Computed values

PBE+D3(BJ) run on HfSSe (#156), +1% (0001) biaxial strain finished: lattice constant a = 3.692 Å, unit-cell edge length c = 5.901 Å, density ρ = 6.900 g/cm3, avg. NN distance rNN = 2.586 Å, d_min(Hf–first shell) = 2.542 Å, longest Hf bond length in the first coordination shell = 2.676 Å
r2SCAN run on PbSnTe₂ (#123), uniaxial [001] strain of +0.8% finished: lattice constant a = 4.565 Å, unit-cell edge length c = 6.510 Å, density ρ = 7.112 g/cm3, avg. NN distance rNN = 3.228 Å, d_min(Pb–first shell) = 3.228 Å, longest Pb bond length in the first coordination shell = 3.255 Å
PBEsol run on rock salt PbTe, 1.5 GPa finished: lattice constant a = 6.376 Å, density ρ = 8.579 g/cm3, avg. NN distance rNN = 3.188 Å, d_min(Pb–first shell) = 3.188 Å, longest Pb bond length in the first coordination shell = 3.188 Å, volumetric strain = -3.071 %; vs expt.: PbTe (NaCl type (B1), Fm-3m) at ambient pressure: a = 6.44 Å; PbTe (altaite, Fm-3m) at ambient pressure: density = 8.16 g/cm³ (293 K)
r2SCAN run on BaTaO₃ (#221), +1% (111) biaxial strain finished: lattice constant a = 4.111 Å, density ρ = 8.759 g/cm3, avg. NN distance rNN = 2.222 Å, d_min(Ta–first shell) = 2.055 Å, longest Ta bond length in the first coordination shell = 2.055 Å, strain perpendicular to the (111) plane = -0.914 %
PBE run on Li₄CuMnO₄ (#10) finished: lattice constant a = 5.413 Å, unit cell dimension b = 2.828 Å, unit-cell edge length c = 6.671 Å, density ρ = 3.546 g/cm3, avg. NN distance rNN = 1.943 Å, lattice parameter β (conventional cell) = 105.4 deg
PBE run on InGaCuO₄ (#160), uniaxial [112̄0] strain of +0.75% finished: lattice constant a = 3.424 Å, unit-cell edge length c = 24.85 Å, density ρ = 6.127 g/cm3, avg. NN distance rNN = 1.996 Å, d_min(Cu–first shell) = 1.989 Å, longest Cu bond length in the first coordination shell = 2.158 Å
r2SCAN run on CuZn₂GaSe₄ (#160), +1% (0001) biaxial strain finished: lattice constant a = 4.055 Å, unit-cell edge length c = 38.77 Å, density ρ = 5.232 g/cm3, avg. NN distance rNN = 2.414 Å, d_min(Se–first shell) = 2.372 Å, longest Se bond length in the first coordination shell = 2.642 Å
PBEsol run on CdCu3O4 (Pm), at 10 GPa finished: lattice constant a = 5.070 Å, unit cell dimension b = 3.325 Å, unit-cell edge length c = 5.280 Å, density ρ = 6.942 g/cm3, avg. NN distance rNN = 1.903 Å, d_min(O–first shell) = 1.831 Å
PBEsol run on In₂Ga₅P₇ (#160), uniaxial [11̄00] strain of +3% finished: lattice constant a = 4.011 Å, unit-cell edge length c = 67.31 Å, density ρ = 4.307 g/cm3, avg. NN distance rNN = 2.378 Å, d_min(In–first shell) = 2.485 Å, longest In bond length in the first coordination shell = 2.539 Å
PBEsol run on Sc2InGa3N6 (Pm), +1.5% biaxial strain in the (010) plane finished: lattice constant a = 5.445 Å, unit cell dimension b = 3.088 Å, unit-cell edge length c = 7.705 Å, density ρ = 6.382 g/cm3, avg. NN distance rNN = 2.154 Å, d_min(Sc–first shell) = 2.194 Å
PBE run on calcite-type VBO₃ (#167), +0.5% (0001) biaxial strain finished: lattice constant a = 4.661 Å, unit-cell edge length c = 14.59 Å, density ρ = 3.983 g/cm3, avg. NN distance rNN = 1.520 Å, d_min(B–first shell) = 1.389 Å, longest B bond length in the first coordination shell = 1.389 Å; vs expt.: unstrained VBO3 (R-3c): a = 4.573, c = 14.32 Å (diffraction)
PBEsol run on Cs₃Bi₂Br₉ (#164), uniaxial [11̄00] strain of +1.5% finished: lattice constant a = 7.994 Å, unit-cell edge length c = 9.770 Å, density ρ = 4.761 g/cm3, avg. NN distance rNN = 3.031 Å, average lateral strain = -0.387 %; vs expt.: unstrained Cs3Bi2Br9 (P-3m1): a = 7.98, c = 9.87 Å (powder X-ray diffraction), density = 4.65 g/cm³
PBEsol run on Pb2TiSnO6 (Amm2) finished: lattice constant a = 3.995 Å, unit cell dimension b = 7.966 Å, unit-cell edge length c = 8.236 Å, density ρ = 8.578 g/cm3, avg. NN distance rNN = 2.045 Å
r2SCAN run on TiSi₂GeO₈ (#2) finished: lattice constant a = 4.356 Å, unit cell dimension b = 5.145 Å, unit-cell edge length c = 5.154 Å, density ρ = 4.784 g/cm3, avg. NN distance rNN = 1.792 Å, d_min(Si–first shell) = 1.750 Å
PBE run on cubic LaAlO3 (Pm-3m), +4.5% biaxial strain in the (111) plane finished: lattice constant a = 3.911 Å, density ρ = 5.952 g/cm3, avg. NN distance rNN = 2.106 Å, d_min(O–first shell) = 1.956 Å, longest O bond length in the first coordination shell = 1.956 Å, strain perpendicular to the (111) plane = -1.927 %; vs expt.: unstrained LaAlO3 (perovskite, Pm-3m): a = 3.778 Å; unstrained LaAlO3 (rhombohedral perovskite, R-3c): density = 6.51 g/cm³
PBE run on Ta₆Mn₄Al₅ (#136) finished: lattice constant a = 9.546 Å, unit-cell edge length c = 5.140 Å
r2SCAN run on NbMoCu6 (P-6m2), at 4 GPa finished: lattice constant a = 5.340 Å, unit-cell edge length c = 4.115 Å, density ρ = 9.316 g/cm3, avg. NN distance rNN = 2.554 Å, d_min(Nb–first shell) = 2.618 Å, longest Nb bond length in the first coordination shell = 2.670 Å
r2SCAN run on InAl₅N₆ (#8) finished: lattice constant a = 11.66 Å, unit cell dimension b = 3.165 Å, unit-cell edge length c = 7.519 Å, density ρ = 4.129 g/cm3, avg. NN distance rNN = 1.901 Å, lattice parameter β (conventional cell) = 104.6 deg
r2SCAN run on ScAu2FeO4 (C2/m), -1% biaxial strain in the (001) plane finished: lattice constant a = 5.427 Å, unit cell dimension b = 3.111 Å, unit-cell edge length c = 12.29 Å, density ρ = 8.943 g/cm3, avg. NN distance rNN = 2.055 Å, d_min(Fe–first shell) = 2.050 Å
PBE run on cubic perovskite BaNbO₃ (#221) finished: lattice constant a = 4.121 Å, density ρ = 6.602 g/cm3, avg. NN distance rNN = 2.231 Å, d_min(O–first shell) = 2.060 Å, longest O bond length in the first coordination shell = 2.060 Å; vs expt.: a = 4.039 Å (diffraction)
PBEsol run on Sn3C2Ge (P3m1) finished: lattice constant a = 3.534 Å, unit-cell edge length c = 21.47 Å, density ρ = 6.476 g/cm3, avg. NN distance rNN = 2.324 Å, d_min(Sn–first shell) = 2.168 Å, longest Sn bond length in the first coordination shell = 3.534 Å
PBEsol run on LiSr₃IrO₆ (#167) finished: lattice constant a = 9.586 Å, unit-cell edge length c = 11.09 Å, density ρ = 6.300 g/cm3, avg. NN distance rNN = 2.135 Å, d_min(Li–first shell) = 2.246 Å, longest Li bond length in the first coordination shell = 2.246 Å
PBE run on Ba₃Ti₂SnO₉ (#123), 4 GPa finished: lattice constant a = 4.050 Å, unit-cell edge length c = 12.11 Å, density ρ = 6.440 g/cm3, avg. NN distance rNN = 2.167 Å, d_min(Ti–first shell) = 1.964 Å, longest Ti bond length in the first coordination shell = 2.025 Å
PBEsol run on Na₆PBi (#166), +3.6% (0001) biaxial strain finished: lattice constant a = 5.343 Å, unit-cell edge length c = 25.09 Å, density ρ = 3.035 g/cm3, avg. NN distance rNN = 3.059 Å, d_min(Na–first shell) = 2.837 Å, longest Na bond length in the first coordination shell = 3.870 Å
LDA run on zinc blende Si₀.₅Ge₀.₅, 4 GPa finished: lattice constant a = 5.418 Å, density ρ = 4.205 g/cm3, avg. NN distance rNN = 2.346 Å, d_min(Si–first shell) = 2.346 Å, longest Si bond length in the first coordination shell = 2.346 Å, volumetric strain = -4.169 %
PBE+D3(BJ) run on Sn₃S₄Se₂ (#8) finished: lattice constant a = 19.34 Å, unit cell dimension b = 3.727 Å, unit-cell edge length c = 5.885 Å, density ρ = 5.030 g/cm3, avg. NN distance rNN = 2.614 Å, lattice parameter β (conventional cell) = 90.03 deg
LDA run on wurtzite CdSe, uniaxial [112̄0] strain of +1.5% finished: lattice constant a = 4.251 Å, unit-cell edge length c = 6.936 Å, density ρ = 5.791 g/cm3, avg. NN distance rNN = 2.608 Å, d_min(Se–first shell) = 2.608 Å, longest Se bond length in the first coordination shell = 2.615 Å; vs expt.: unstrained CdSe (P63mc): a = 6.05 Å; unstrained CdSe (hexagonal, P63mc): density = 5.67 g/cm³
PBE run on SrPbTi₂O₆ (#25), 16 GPa finished: lattice constant a = 3.851 Å, unit cell dimension b = 7.708 Å, unit-cell edge length c = 3.861 Å, density ρ = 7.050 g/cm3, avg. NN distance rNN = 2.052 Å, d_min(Ti–first shell) = 1.877 Å
PBE run on B6P (R-3m), +0.5% uniaxial strain along [0001] finished: lattice constant a = 5.989 Å, unit-cell edge length c = 11.91 Å, density ρ = 2.581 g/cm3, avg. NN distance rNN = 1.771 Å, d_min(B–first shell) = 1.745 Å, longest B bond length in the first coordination shell = 1.916 Å; vs expt.: unstrained B6P (boron carbide type, R-3m): density = 2.599 g/cm³ (300 K, pycnometric); unstrained B6P (rhombohedral, R-3m): a = 5.984, c = 11.85 Å
PBE+U run on GdNiGeSi₂ (#10) finished: lattice constant a = 4.054 Å, unit cell dimension b = 4.001 Å, unit-cell edge length c = 10.83 Å, lattice parameter β (conventional cell) = 100.8 deg
r2SCAN run on NaCl-type InSb finished: lattice constant a = 6.091 Å, density ρ = 6.955 g/cm3, avg. NN distance rNN = 3.045 Å, closest interatomic contact involving indium = 3.045 Å; vs expt.: InSb (F-43m): density = 5.775 g/cm³ (298 K)
r2SCAN+rVV10 run on Ti2CS2 (I4/mmm) finished: lattice constant a = 4.050 Å, unit-cell edge length c = 10.79 Å, density ρ = 3.223 g/cm3, avg. NN distance rNN = 2.231 Å, d_min(S–first shell) = 2.539 Å, longest S bond length in the first coordination shell = 2.539 Å